DFT results

compound; symmetry; system; theory; remark; result; experiment
VMo2S4; C2/m; -; DFT-r2SCAN; -; "average DOS within approximately ±0.2 eV of the Fermi level 0.332 states/eV per atom; spin polarization near EF 27.64 %; max. atomic spin moment ms 1.930 μB"; -
Sn6PdSe2; P-62m; -; N12; -; mean atomic volume 24.3 Å³/atom; -
LiRhS2; R-3m; -; DSH; -; calculated minimum direct energy gap 2.361 eV; -
C10H6S2; P-1; -; r2SCAN+rVV10+SOC; -; conduction-band effective mass 1.65 m₀; -
Co2Cu3; R-3m; -; HSEsol; -; mean atomic volume 11.4 Å³/atom; -
C12H8AgN5Se3; C2; -; HSE06+D3(BJ); -; calculated energy band gap 1.28 eV; -
Ca3SiN3; R-3; on the lattice of Sr3SiN3; SCAN; -; reciprocal of the direction-averaged inverse hole effective mass 0.764 m₀; -
Tl2NaLaF6; I4/m; -; DFT-PBEsol; -; mean atomic volume 18.1 Å³/atom; -
RuCo2Ni; Cm; -; PET-OMat-S (machine-learned potential); -; "arithmetic mean of the Voigt and Reuss shear moduli 103.5 GPa; isotropic Young's modulus in the Voigt–Reuss–Hill (VRH) scheme 258.5 GPa; ν (Hill average) 0.250; longitudinal acoustic velocity (polycrystalline average) 5.591 km s⁻¹; transverse elastic wave velocity in the polycrystal 3.230 km s⁻¹; elastic Debye temperature θD 471.2 K"; -
Re3Ir; Pm-3m; -; HSE12; -; calculated energy band gap 0.00 eV; -
SnMg7S6Se2; P3m1; -; r2SCAN+rVV10; -; conduction-band effective mass 1.11 m₀; -
delafossite LaCuO2; R-3m; biaxially strained by +1.6% in the (10-10) plane; DFT-PBEsol; doubtful; reciprocal of the direction-averaged inverse hole effective mass 2.046 m₀; -
Cr5AlSi4; P4/mmm; -; DFT-r2SCAN; -; ΔHf -0.02 eV per atom; -
CdSnO2; Pmm2; -; HISS; -; calculated energy band gap 1.50 eV; -
Cd2ZnS2Se; Cmc2_1; -; MS0; doubtful: it includes the strain energy of another functional's geometry; ΔHf -0.68 eV per atom; -
1T-niobium diselenide; -; -; GFN1-xTB (tight binding); -; "average DOS within approximately ±0.2 eV of the Fermi level 1.206 states/eV per atom; mean Fermi velocity ⟨vF⟩ 2.069 10⁵ m/s"; -
zirconium diselenide; R-3m; lattice fixed to that of SnSe2; vdW-DF2; -; "elastic constant C33 23.01 GPa; elastic constant C44 3.52 GPa; ν (Hill average) 0.257"; -
Fe7Mn3; P3m1; -; MACE-MPA-0 (machine-learned potential); -; frequency of the lowest Γ-point optical mode (negative values denote imaginary frequencies) 43.48 1/cm; -
BaMn2NP; Cmcm; at 2.5 GPa; DFT-PBEsol; not the ground state; "lattice parameter along the a axis 4.049 Å; b-axis length 10.56 Å; c-axis length 6.660 Å; D_calc 6.813 g/cm^3; nearest-neighbor distance averaged over all atoms 2.088 Å; shortest N–neighbor distance in the first coordination shell 1.798 Å"; -
carbon tetrafluoride phase II; -; at 1 GPa; HSE06+D3; doubtful: the pseudopotential, basis or grid may have caused an error; mean atomic volume 12.0 Å³/atom; CF4 (C2/c) at ambient pressure: volume 13.32 Å³/atom (diffraction)
SrLuF5; C2/c; -; PET-MAD-S 1.6 (machine-learned potential); -; mean atomic volume 13.2 Å³/atom; -
Ta2Au2C; R-3m; -; DFT-r2SCAN; -; "lattice parameter along the a axis 3.130 Å; c-axis length 27.18 Å; D_calc 16.59 g/cm^3; nearest-neighbor distance averaged over all atoms 2.440 Å"; -
MgBeSi2As4; I-4; -1% biaxial strain in the (001) plane; mBEEF; -; "reciprocal of the direction-averaged inverse hole effective mass 0.304 m₀; strain energy 1.672 meV atom⁻¹; average in-plane stress (tensile positive) -1.256 GPa"; -
CoPd2Ni4; R3m; -; MACE-MPA-0 (machine-learned potential); -; frequency of the lowest Γ-point optical mode (negative values denote imaginary frequencies) 57.11 1/cm; -
LiGa3As2Se2; P-4m2; -; DFT-HSE06; -; calculated energy band gap 1.62 eV; -
BaScB2O6; R-3; +2% uniaxial strain along [1-100], other dimensions held; DFT-r2SCAN; -; "nearest-neighbor distance averaged over all atoms 1.597 Å; longest Ba–neighbour distance in the first coordination sphere 3.455 Å"; -
B2 rhodium aluminide; -; biaxially strained by +1.5% in the (001) plane; DFT-HSE06; -; "average DOS within approximately ±0.2 eV of the Fermi level 0.186 states/eV per atom; mean Fermi velocity ⟨vF⟩ 7.874 10⁵ m/s"; -
CuMnO2; P-1; uniaxially strained by -1% along [100]; mBJ; -; calculated energy band gap 1.20 eV; -
C14H4S12; P2_1; -2.4% axial strain along [100] at fixed cross-section; r2SCAN+D3(BJ); doubtful: the cell isn't fully relaxed; "strain energy 0.784 meV atom⁻¹; tension-positive uniaxial stress -0.699 GPa"; -
Zn3Hg2S4Te; Imm2; biaxially strained by -1.6% in the (001) plane; optB88-vdW; -; calculated energy band gap 0.00 eV; -
Zr2TaNbGe2; Immm; biaxially strained by -2.4% in the (001) plane; DFT-r2SCAN; -; "longest Zr–neighbour distance in the first coordination sphere 2.822 Å; out-of-plane strain ε⊥ for the (001) orientation 1.290 %"; -
La3Ru2NiSn3; P-62m; -; DFT-PBEsol; -; mean atomic volume 21.7 Å³/atom; -